BaAuSb in P63/mmc
functional: PBEsol
volume: 30.0 Å³/atom
experimental value: volume = 30.26 Å³/atom (293 K, diffraction)

TiN, uniaxial [111] strain of +2%
functional: RPBE
volume: 9.9 Å³/atom
experimental value: unstrained TiN (Fm-3m): volume = 9.51 Å³/atom (diffraction)

ordered CuI<sub>0.5</sub>Br<sub>0.5</sub> in P-4m2, No. 115
functional: GFN1-xTB (tight binding)
volume: 27.1 Å³/atom

Pt, at p = 20 GPa
functional: GFN1-xTB (tight binding)
volume: 15.9 Å³/atom
experimental value: Pt (Fm-3m) at ambient pressure: volume = 15.09 Å³/atom (diffraction)

α-CaF<sub>2</sub>, uniaxial [001] strain of +0.5%
functional: PBEsol+D3(BJ)
volume: 13.0 Å³/atom
experimental value: unstrained CaF2 (Fm-3m): volume = 13.58 Å³/atom (diffraction)

NbC in P6<sub>3</sub>/mmc, No. 194
functional: BLYP
volume: 11.7 Å³/atom
experimental value: NbC (Fm-3m): volume = 11.16 Å³/atom (diffraction)

TiAg in P4/nmm, No. 129
functional: PBE
volume: 17.2 Å³/atom
experimental value: TiAg (P4/mmm): volume = 17.17 Å³/atom (diffraction)

kotulskite (PdTe) in P6<sub>3</sub>/mmc, No. 194
functional: r2SCAN
volume: 21.8 Å³/atom
experimental value: volume = 21.17 Å³/atom (diffraction)

D022 TiAl<sub>3</sub>
functional: PBE
volume: 15.9 Å³/atom

MgZnO2 in P3m1, +1.5% uniaxial strain along [0001]
functional: PBEsol
volume: 11.9 Å³/atom

α-Ti in P6<sub>3</sub>/mmc, No. 194
functional: PBE
volume: 17.4 Å³/atom
experimental value: volume = 17.66 Å³/atom (diffraction)

CsK2La3S6 in C2/m
functional: PET-OMAD-S (machine-learned potential)
volume: 29.4 Å³/atom

CdZn<sub>2</sub>S<sub>3</sub> in P3m1, No. 156
functional: r2SCAN+D3(BJ)
volume: 21.0 Å³/atom

Pt2Cu3 in P-3m1
functional: PBEsol
volume: 14.8 Å³/atom

GaAs, uniaxial [110] strain of -2.4%
functional: GFN1-xTB (tight binding)
volume: 23.8 Å³/atom
experimental value: unstrained GaAs (F-43m): volume = 22.59 Å³/atom (diffraction)

B1 InSb
functional: PBEsol
volume: 27.5 Å³/atom
experimental value: InSb (F-43m): volume = 33.85 Å³/atom (diffraction)